DFT results

With DFT-PBEsol, we obtain for CdZn2S3 (space group P31m) a formation enthalpy of -0.75 eV atom⁻¹.
Calculations on ZnV2O6 (space group Amm2) (+2% biaxial strain in the (001) plane, other dimensions held) with DD-r²SCANH yield a theoretical minimum direct band gap of 4.657 eV. In the lab, unstrained ZnV2O6 (C2/m) shows a smallest direct gap of 2.6 eV (powder, diffuse reflectance).
With DFT-HSE06, we obtain for SrBiO3 (space group R3) a theoretical band gap of 3.17 eV.
Calculations on Ca2HgNSb (space group P4/mmm) with vdW-DF3-opt2 yield a lowest zone-center optical phonon frequency (negative if imaginary) of 40.94 cm-1.
With DFT-HSE06, we obtain for CdAu2Al (space group P4/mmm) a bulk modulus B of 110 GPa.
With rSCAN, we obtain for Zr2V3Ir (space group R-3m) (remark: doubtful: it includes the strain energy of another functional's geometry) a formation enthalpy of -0.48 eV atom⁻¹.
Calculations on Ba5In (space group P4/mmm) (-2.4% biaxial strain in the (100) plane) with DFT-r2SCAN yield a lowest zone-center optical phonon frequency (negative if imaginary) of 19.42 cm-1.
With LDA+U, we obtain for Sc3As2Bi (space group P-3m1) a theoretical band gap of 0.00 eV.